DFT results

In experiments on CaSnO3 (R-3), the volume is 13.29 Å³/atom (diffraction). B3LYP predicts that ilmenite-type CaSnO₃ has a volume per atom of 14 Å3/atom. r2SCANh predicts that Cs₂Au (P4₂/mnm, no. 136) has a formation energy of -0.2 eV atom⁻¹. r2SCAN gives IrSn2Ge (Cmce) a volume per atom of 20 Å3/atom. r2SCAN+U predicts that tetragonal Mg₂TiO₄ has a volume per atom of 11 Å3/atom. r2SCAN+rVV10 predicts that Pr₈O₇Br₈ (P4̄m2, no. 115) has a modulus of rigidity of 34 GPa and a Young's modulus of elasticity of 86 GPa. r2SCAN gives CsLi₂Ti₃₀Mo₆N₃₉ (P3̄, no. 147) a magnetic moment per atom of 0.0 μB per atom. PBEsol predicts that Ba2Sc5Al3O2 (I4/mmm) has a modulus of rigidity of 31 GPa and a Young's modulus of elasticity of 74 GPa. PBEsol gives OsAs₂Se (P2₁/c, no. 14) a magnetic moment per atom of 0.0 μB per atom. r2SCAN+rVV10 predicts that Na₃CoAu₂Sn₃ (P6̄2m, no. 189) has a volume per atom of 20 Å3/atom. r2SCAN+rVV10 predicts that Fr₂ZnO₂ (I4/mmm, no. 139) has a formation energy of -1.4 eV atom⁻¹. r2SCAN gives a neutral vacant Ga site in ordered In₀.₅Ga₀.₅N (Pna2₁, no. 33) (at the Ga-rich extreme) a formation enthalpy of 7.4 eV. r2SCAN gives ErNi₂Al (P6₃/mmc, no. 194) (remark: 4f moments left out) a magnetic moment per atom of 0.0 μB per atom. r2SCAN+rVV10 predicts that Sr2Pb4(OH)2S5 (R-3m) has a magnetic moment per atom of 0.0 μB per atom. PBE0 gives Ba₂Sc₂O₅ (Ima2, no. 46) a formation energy of -3.3 eV atom⁻¹. r2SCAN0 predicts that Sr₃Y₈CrF₃₂ (Pm, no. 6) has a mass per unit volume of 4.79 g/cm^3. r2SCAN predicts that HfB₄O₈ (C2/c, no. 15) has a calculated smallest direct gap of 4.59 eV. r2SCAN+rVV10 predicts that the (100) surface of RhCuGa2 (P21) has a surface energy per unit area of 1.4 J/m². r2SCANh predicts that Ba₁₅Sr₈EuAs₁₆ (P1, no. 1) has a calculated VBM–CBM gap of 0.9 eV. r2SCAN predicts that Fe₃Co (3 1 0) (P4/mmm, no. 123) has a surface energy per unit area of 2.8 J/m². Measurements on CrB2 (hexagonal C32 (AlB2-type), P6/mmm) find an ordered moment of 0.5 μB (single crystal, for Cr, neutron scattering). r2SCAN predicts that CrB₂ (I4₁/amd, no. 141) has a maximum local moment m_max of 1.95 μ_B, a spontaneous magnetization of 0.98 T, an abs((N_↑ − N_↓)/(N_↑ + N_↓)) at E_F of 76 % and an energetic preference for ferromagnetism over the lowest-lying alternative ordering of 5 meV per magnetic atom. r2SCAN gives Li₄Sr₂CaGe₂N₆ (Cm, no. 8) a mass per unit volume of 4.09 g/cm^3, a decomposition energy (negative if stable) of 5 meV per atom and a cohesive energy per atom of 3.98 eV atom⁻¹. PBEsol predicts that BaIrSi (Cmce, no. 64) has a volume per atom of 26 Å3/atom. r2SCAN gives RhAs₂ (0 0 1) (P2₁/c, no. 14) a surface energy per unit area of 1.1 J/m². r2SCAN+U gives Y₃Bi₅O₁₂ (P2₁2₁2₁, no. 19) a formation energy of -2.3 eV atom⁻¹. r2SCAN gives Ra₃MgAu₅ (Pmmn, no. 59) a magnetic moment per atom of 0.0 μB per atom. r2SCAN gives ordered W₀.₈₇₅Mo₀.₁₂₅ (2 1 1) (Im3̄m, no. 229) a surface energy per unit area of 3.6 J/m². r2SCAN+rVV10 predicts that KCuSe (Pnma) has a mass per unit volume of 3.83 g/cm^3, a decomposition energy (negative if stable) of 63 meV per atom and a cohesive energy per atom of 3.33 eV atom⁻¹. a learned potential, on slabs that it relaxed and DFT didn't gives corundum-type In2O3 (R-3c) a ⟨γ⟩_Wulff (MLIP-relaxed slabs, not DFT-relaxed) of 1.62 J/m², a percentage area of the dominant form in the equilibrium habit, from slabs optimised with a machine-learned interatomic potential and not DFT of 37 %, a flatness of the Wulff construction from slabs optimized with a machine-learned interatomic potential and not with DFT of 1.05, an elongation of the Wulff polyhedron based on surface slabs relaxed by a machine-learned force field instead of DFT of 1 and a sphericity of the equilibrium crystal shape from slabs relaxed with a machine-learning potential rather than DFT of 0.96. a fit to the RPA's screening (on r2SCAN's bands) predicts that Ag₃SbS₄ (C2, no. 5) has a range-separation parameter of the model dielectric function of 1.25 Å⁻¹. PBEsol gives Cs2La3Th3Ge5Se7 (P1) a volume per atom of 31 Å3/atom. Experimentally, CdSiP2 (I-42d) has a formation enthalpy of -108.8 kJ/mol. r2SCAN predicts that CdSiP₂ (Pna2₁, no. 33) has a formation energy of -0.3 eV atom⁻¹. r2SCAN gives YTa₂O₅N (Pnma, no. 62) a calculated smallest direct gap of 2.94 eV.